First-principles data

| crystal | symmetry | system | functional | result | lab value |
|---|---|---|---|---|---|
| Sn3Ge4S3Se4 | R3m | - | SevenNet-l3i5 (machine-learned potential) | bulk modulus B 34 GPa | - |
| cubic Cu3N | - | (110) plane strained biaxially by +1.6% | HSE06 | calculated direct band gap 1.654 eV; strain energy E_s 3.547 meV per atom; average in-plane stress (σ_xx + σ_yy)/2 (tensile > 0) 2.520 GPa | Cu3N (Pm-3m): smallest direct gap = 2.15 eV (film, direct, activated reactive evaporation) |
| ordered Hg0.2Zn0.8S0.2Se0.8 | I-4m2 | - | PBEsol | frequency of the lowest Γ-point optical mode (negative values denote imaginary frequencies) 24.61 1/cm | - |
| ordered Mg1.5Zn0.5SiS4 | R-3m | - | PBEsol | bulk modulus B 84 GPa | - |
| ordered InP0.5As0.5 | P2_1/m | - | GAM | G_Hill 26.26 GPa; Hill Young's modulus E_H 64.23 GPa; Poisson's ratio ν_H in the Hill approximation 0.223; Vickers hardness H_V from an empirical formula 3.966 GPa; polycrystalline longitudinal elastic wave velocity v_l 3.936 km s⁻¹; polycrystalline transverse sound velocity 2.351 km s⁻¹ | - |
| tetradymite-type Bi2Te2Se | - | +1.5% [1-100] uniaxial strain | rVV10 | cell volume per atom 34 Å3/atom | - |
| TiZn2Si | P4/mmm | - | HSE06 | elastic-constant Debye temperature T_D 500.3 K | - |
| Pb3O4 | Pbam | +4.5% uniaxial strain along [010], other dimensions held | PBEsol | static relative permittivity 27 | unstrained Pb3O4 (P42/mbc): static permittivity = 20 (powder, 300 K, dielectric measurement) |
| KBaSb | P4/nmm | - | HSE06 | cell volume per atom 50 Å3/atom | - |
| RhNiP | F-43m | - | PBEsol | density of states N(E) averaged over approximately E_F ± 0.2 eV 0.527 states/eV per atom; average Fermi velocity 4.478 10⁵ m/s; G_Hill 67.80 GPa; Hill Young's modulus E_H 185.2 GPa; c11 326.6 GPa; c12 182.3 GPa | - |
| RbAuC2 | P4_2/mmc | - | MS1 | cell volume per atom 28 Å3/atom | - |
| NbWGe2Si2 | C2/m | - | PET-MAD-S 1.6 (machine-learned potential) | heat of formation -0.2 eV per atom | - |
| ordered In0.2Al0.8Sb0.8As0.2 | Cm | - | r2SCAN | CBM effective mass 0.25 m_0 | - |
| FeB-type HfSi | - | sheared by +2.25% between the [010] and [100] axes | PBEsol | frequency of the lowest Γ-point optical mode (negative values denote imaginary frequencies) 109.2 1/cm | - |
| HgRhNiIn | F-43m | - | HSE06 | heat of formation -0.2 eV per atom | - |
| AlGa2PSb2 | I-4m2 | same cell size and shape as AlGa2PAs2 | HSE06 | calculated direct band gap 1.048 eV | - |